Computed values

At the LAK level, wurtzite magnesium telluride shows a volume of 34.7 Å^3/atom. Measurements on MgTe (P63mc) find a volume of 32.42 Å³/atom (diffraction).
At the vdW-DF level, InGa2AlP4 (R3m) shows a volume of 23.5 Å^3/atom.
At the HSE06 level, SrAg2S2 (P-3m1) shows a volume of 22.4 Å^3/atom.
According to rVV10, B1 lead(II) selenide ((110) biaxial strain, ε = -1%) has a volume of 30.0 Å^3/atom. Experimentally, unstrained PbSe (Fm-3m) has a volume of 28.71 Å³/atom (diffraction).
According to BEEF-vdW, rhombohedral Ti3Si4C7 (R3m) ((10-10) biaxial strain, ε = -2%) has a volume of 11.3 Å^3/atom.
At the AM05 level, BaSrLuAsO6 (F-43m) shows a volume of 13.2 Å^3/atom.
At the MACE-MPA-0 (machine-learned potential) level, orthorhombic ZrPdIn (Cmcm) shows a volume of 19.7 Å^3/atom.
At the r2SCAN level, monoclinic Cu2HgSiS4 (Pc) shows a volume of 19.3 Å^3/atom.
According to SevenNet-0 (machine-learned potential), LiYPdSi (F-43m) has a volume of 17.0 Å^3/atom.
At the r²SCAN+SOC level, monoclinic Cs2Al2As2S (C2/m) shows a volume of 29.6 Å^3/atom.
At the PET-MAD-S 1.6 (machine-learned potential) level, orthorhombic ordered In0.25Al0.75As0.25P0.75 (Amm2) shows a volume of 22.3 Å^3/atom.
According to vdW-DF3-opt1, trigonal ordered In0.5Ga0.5Se (P3m1) (under an applied pressure of 0.5 GPa) has a volume of 26.0 Å^3/atom.
According to WC, tetragonal ordered Si0.5Ge0.5 (P4_322) (ε_[001] = +2.4%, uniaxial) has a volume of 22.0 Å^3/atom.
According to PBEsol, hexagonal SrLiAs (P6_3/mmc) has a volume of 23.0 Å^3/atom. As measured, SrLiAs (Pnma) has a volume of 23.13 Å³/atom (295 K, diffraction).
At the rev-vdW-DF2 level, orthorhombic CsIn3Br4 (Cmmm) shows a volume of 39.5 Å^3/atom.
At the TM level, trigonal BaPtBiO6 (P312) shows a volume of 16.5 Å^3/atom.
At the GFN1-xTB (tight binding) level, trigonal ordered W0.75Mo0.25S0.75Se1.25 (P3m1) (under an applied pressure of 3 GPa) shows a volume of 17.4 Å^3/atom.
At the PBEsol level, monoclinic Sn5GeSi3C3 (Cm) ((010) biaxial strain, ε = -1%) shows a volume of 20.0 Å^3/atom.
According to PET-OMat-S (machine-learned potential), monoclinic Fe2As2O7 (C2/m) (remark: doubtful: it relaxed to a cell whose proportions differ from the given one's by over 8%) has a volume of 12.8 Å^3/atom.
According to PET-OMat-S (machine-learned potential), tetragonal ScNbMn2 (P4/mmm) has a volume of 15.3 Å^3/atom.
At the rSCAN level, orthorhombic ordered Cs0.25Rb0.25Li0.5I (Imm2) ((100) biaxial strain, ε = +2%) shows a volume of 42.9 Å^3/atom.
At the PBEsol level, K4PdPtS4 (Cm) shows a volume of 24.3 Å^3/atom.
According to PBEsol, tetragonal Lu10CuAu (I4/mmm) (ε_[001] = +2.4%, uniaxial) has a volume of 25.3 Å^3/atom.
At the PBEsol level, indium(III) nitride shows a volume of 15.4 Å^3/atom. Measurements on it find a volume of 15.39 Å³/atom (diffraction).
At the LDA level, monoclinic ordered PbS0.25Se0.5Te0.25 (P2/m) shows a volume of 28.3 Å^3/atom.
At the r2SCAN level, orthorhombic ordered Mn2Ga0.5Al0.5 (Cmmm) ((001) biaxial strain, ε = -1.2%) shows a volume of 11.1 Å^3/atom.
According to HISS, orthorhombic Ti2Rh2Co3Ni (Fmmm) has a volume of 11.9 Å^3/atom.
According to r2SCAN, monoclinic LaLuY2O6 (Pm) has a volume of 14.0 Å^3/atom.
According to r2SCAN, orthorhombic IrPdO4 (Cmmm) has a volume of 10.8 Å^3/atom.
At the HSE06 level, rhombohedral BaB2HfO6 (R-3) shows a volume of 13.0 Å^3/atom. Experiment gives BaB2HfO6 (R3c) a volume of 13.00 Å³/atom (295 K, diffraction).
According to r²SCAN+SOC, tetragonal TiTaNb2N4 (P4mm) has a volume of 10.4 Å^3/atom.
According to LAK, MgY2Cu (P4mm) has a volume of 25.5 Å^3/atom.